Calculated properties

compound  space group  lab value  method  mean atomic volume [Å³ per atom]
TlAg7Se  P4/nmm, #129  -  r2SCAN+rVV10  19
HXeF  R3m  -  r2SCAN+rVV10  21
La2Sr3Ge2S4  R-3m, #166  -  r2SCAN+rVV10  26
NbTa2B2  Cmmm, #65  -  r²SCAN  13
FeBaN3  Cmcm, #63  -  r²SCAN  15
Cu2O3  R-3c, #167  -  r2SCAN+U  9
β-Ga2Se3  Cc, #9  volume 24.56 Å³/atom (diffraction)  r2SCAN+rVV10  25
PtSeS  R3m, #160  -  vdW-DF-cx  21
InRhNbLi  F-43m, #216  -  r²SCAN  16
Ca2SnSiO4IBr  P-1  -  r2SCAN+rVV10  21
PtIrHfScSb2  R3m, #160  -  r²SCAN  21
Ta5TmB12  P2/m, #10  -  r²SCAN  9
YRh2In  Fm-3m  -  r²SCAN  18
Ti3MgN  Pm-3m, #221  -  r²SCAN  15
Ag2Ru3Te6S  Pmn21  -  r2SCAN+rVV10  22
BiHg4Sr4K8Sb3As4  Pm, #6  -  r2SCAN+rVV10  31
PbNb3Zr4  Im-3m, #229  -  r²SCAN  21
Au3MnMg2Sb3  P2_1/c, #14  -  r²SCAN  22
Al4Pt2PbO11  P6_3mc, #186  -  r²SCAN  10
CuCrSnS3  Pnma  -  r2SCAN+rVV10  19
SnZnN2  Pmc2_1, #26  -  r2SCAN+rVV10  13
HgGeS  Imm2, #44  -  r2SCAN+rVV10  25
AuCdCuSiTe4  Pc, #7  -  HSE06+D3  28
WMg6O8  Cmmm, #65  -  r²SCAN  10